{"compound": "tetragonal NaMnVF6", "space_group": "P42nm, no. 102", "system": "-0.5% isotropic strain within the (001) plane", "method": "LAK", "maximum local spin moment [μ_B]": 4.601}
{"compound": "hexagonal Mo3ReS8", "space_group": "P-6m2, no. 187", "method": "PBE+D3(BJ)", "remark": "doubtful", "maximum local spin moment [μ_B]": 0.186}
{"compound": "cubic copper aluminate", "space_group": "Fd-3m, no. 227", "method": "DFT (PBEsol)", "remark": "not the ground state", "maximum local spin moment [μ_B]": 0.562}
{"compound": "orthorhombic SrMn4InO7", "space_group": "Cmc21, no. 36", "method": "DFT (r2SCAN)", "maximum local spin moment [μ_B]": 4.340}
{"compound": "rhombohedral AuFeC2O6", "space_group": "R-3, no. 148", "method": "DFT-LDA", "remark": "not the ground state", "maximum local spin moment [μ_B]": 3.785}
{"compound": "monoclinic Ca2IrNiO6", "space_group": "P21/c, no. 14", "method": "DFT (r2SCAN)", "maximum local spin moment [μ_B]": 1.590}
{"compound": "super-tetragonal bismuth ferrite", "system": "+1.6% isotropic strain within the (001) plane", "method": "rev-vdW-DF2", "maximum local spin moment [μ_B]": 3.671, "strain energy E_s [meV per atom]": 3.855, "mean in-plane stress (negative in compression) [GPa]": 2.990, "measured": "unstrained BiFeO3 (R3c): ordered moment = 3.75 μB (for Fe)"}
{"compound": "VOF", "space_group": "R-3m", "method": "DFT-LDA", "maximum local spin moment [μ_B]": 1.901, "ΔE relative to R-3 [meV per atom]": -3.27}
{"compound": "monoclinic Mn2VMoO8", "space_group": "C2/m, no. 12", "method": "PBE+U", "maximum local spin moment [μ_B]": 4.410}
{"compound": "tetragonal Mn4SeTe3", "space_group": "P4mm, no. 99", "system": "-1% isotropic strain within the (001) plane", "method": "r2SCAN+rVV10", "maximum local spin moment [μ_B]": 3.990}
{"compound": "MnP-type iron arsenide", "system": "at 5 GPa", "method": "DFT (r2SCAN)", "maximum local spin moment [μ_B]": 1.740, "measured": "FeAs (orthorhombic MnP-type, Pnma) at ambient pressure: ordered moment = 0.5 μB (powder, for Fe, 12 K, neutron diffraction)"}
{"compound": "ilmenite-type MnSnO3", "space_group": "R-3", "system": "+3% biaxial strain in the (0001) plane, other dimensions held", "method": "DFT (PBE)", "maximum local spin moment [μ_B]": 4.461, "strain energy E_s [meV per atom]": 23.58, "mean in-plane stress (negative in compression) [GPa]": 9.848}
{"compound": "orthorhombic EuMnIn4", "space_group": "Pmma, no. 51", "method": "PBE+U", "maximum local spin moment [μ_B]": 6.770}
{"compound": "trigonal Pb3Mn2Si4O14", "space_group": "P321, no. 150", "method": "PBE+U", "maximum local spin moment [μ_B]": 3.840}
{"compound": "orthorhombic MgNiGe", "space_group": "Pnma, no. 62", "method": "DFT (PBE)", "maximum local spin moment [μ_B]": 0.000}
{"compound": "hexagonal Co6CdP4", "space_group": "P-6m2, no. 187", "method": "DFT (PBE)", "maximum local spin moment [μ_B]": 0.000}
{"compound": "tetragonal MnCoAs", "space_group": "P4/nmm, no. 129", "method": "DFT (PBEsol)", "maximum local spin moment [μ_B]": 2.924}
{"compound": "rhombohedral Li2CoMn3O8", "space_group": "R-3m, no. 166", "system": "+2% axial strain in the [11-20] direction", "method": "DFT (PBE)", "maximum local spin moment [μ_B]": 2.261, "strain energy E_s [meV per atom]": 2.313, "uniaxial tensile stress (negative in compression) [GPa]": 3.792}
{"compound": "La2NiO4", "space_group": "Fmmm", "system": "+2.25% shear strain between [001] and [110]", "method": "DFT (PBEsol)", "maximum local spin moment [μ_B]": 1.156, "strain energy E_s [meV per atom]": 1.423, "shear stress component [GPa]": 1.567, "measured": "unstrained La2NiO4 (phase not stated): ordered moment = 1.68 μB (for Ni, neutron diffraction)"}
{"compound": "monoclinic Ca2Ti2MnO8", "space_group": "C2/m, no. 12", "system": "+1% isotropic strain within the (001) plane", "method": "r2SCANh", "maximum local spin moment [μ_B]": 2.567}
{"compound": "orthorhombic Mn4Se3Te", "space_group": "Pmm2, no. 25", "system": "-3.6% axial strain in the [100] direction", "method": "DFT (PBE)", "maximum local spin moment [μ_B]": 3.904, "strain energy E_s [meV per atom]": 6.630, "uniaxial tensile stress (negative in compression) [GPa]": -2.804}
{"compound": "tetragonal Eu2IrIn8", "space_group": "P4/mmm, no. 123", "method": "PBE+U", "maximum local spin moment [μ_B]": 6.730}
{"compound": "MnZnTi2O6", "space_group": "R3", "method": "DFT (PBE)", "maximum local spin moment [μ_B]": 4.230}
{"compound": "trigonal barium nickel tantalate", "space_group": "P-3m1, no. 164", "method": "DFT (r2SCAN)", "maximum local spin moment [μ_B]": 1.699}
{"compound": "orthorhombic AgCoVF6", "space_group": "Cmm2, no. 35", "method": "DFT (r2SCAN)", "maximum local spin moment [μ_B]": 2.780}
{"compound": "SrNi3Mn4O12", "space_group": "Im-3", "method": "PBE+U", "maximum local spin moment [μ_B]": 3.290}
{"compound": "hexagonal TiCoGe", "space_group": "P-62m, no. 189", "method": "DFT (PBE)", "maximum local spin moment [μ_B]": 0.246}
{"compound": "tetragonal Gd5AgS8", "space_group": "I-4, no. 82", "method": "PBE+U", "maximum local spin moment [μ_B]": 6.870}
{"compound": "MgFe2Al2O6", "space_group": "Pnnm", "method": "DFT (r2SCAN)", "maximum local spin moment [μ_B]": 3.630}
{"compound": "ilmenite-type MnNiO3", "system": "-0.8% isotropic strain within the (11-20) plane", "method": "PBE+U", "maximum local spin moment [μ_B]": 2.913, "measured": "unstrained MnNiO3 (R-3): ordered moment = 2.2 μB (for Mn, neutron diffraction)"}
{"compound": "triclinic BaCa2V6O15", "space_group": "P1, no. 1", "method": "DFT (r2SCAN)", "maximum local spin moment [μ_B]": 1.000}
{"compound": "orthorhombic HfVO4", "space_group": "Pmc21, no. 26", "method": "HSE03", "maximum local spin moment [μ_B]": 1.034}